Computed values

1. cubic Laves phase GdIr2: r2SCAN0 cell parameter a 7.530 Å [experimental value: a = 7.55 Å (C15 Cu2Mg type)]
2. hexagonal V2GeC (space group P6_3/mmc, No. 194): vdW-DF3-opt2 volume 11.7 Å3/atom
3. ThOSe (space group P4/nmm): HSEsol cell parameter a 3.992 Å, lattice parameter c 6.978 Å [experimental value: a = 4.04, c = 7.02 Å (PbFCl type)]
4. monoclinic BaGa4Se7 (space group Pc, No. 7): PBE0 computed energy band gap 3.21 eV [experimental value: band gap = 2.64 eV]
5. bcc Nb: r2SCAN+rVV10 shear modulus (isotropic average) 25.8 GPa, E_iso 74.0 GPa, isotropic transverse contraction ratio 0.431, single-crystal elastic constant C11 258 GPa, single-crystal elastic constant C12 140 GPa, single-crystal elastic constant C13 140 GPa [experimental value: shear modulus = 37.2 GPa (293 K), Young's modulus = 104.9 GPa (bcc, polycrystal, 298 K), Poisson's ratio = 0.3951 (298 K, quasi-isotropic), C11 = 247.4 GPa (bcc, single crystal, ultrasonic), C12 = 139 GPa (bcc, single crystal)]
6. CsCl-type ScAl: vdW-DF2 E_f -0.45 eV/atom
7. YAP (YAlO3): r2SCAN, Reuss's bound at 300 K K_0 201 GPa [experimental value: bulk modulus = 204 GPa (room-temperature measured value quoted from Poirier)]
8. Heusler Ru2TiSn (space group Fm-3m, No. 225): HSEsol volume 14.7 Å3/atom
9. galaxite (MnAl2O4): r2SCAN+D3 (remark: D3 may have made this false) K_0 204 GPa [experimental value: bulk modulus = 200 GPa (single crystal, Brillouin scattering)]
10. A-type Ce2O3: LDA magnetic moment 0.40 μB/atom
11. chalcopyrite CuGaS2 (space group I-42d, No. 122): HSE06 (remark: without LO-TO splitting) highest phonon wavenumber at q = 0 (without LO–TO splitting) 364 cm^-1 [experimental value: highest zone-centre phonon = 372 cm⁻¹ (chalcopyrite, Raman spectroscopy)]
12. orthorhombic CdSb (space group Pbca, No. 61): BEEF-vdW K_0 34 GPa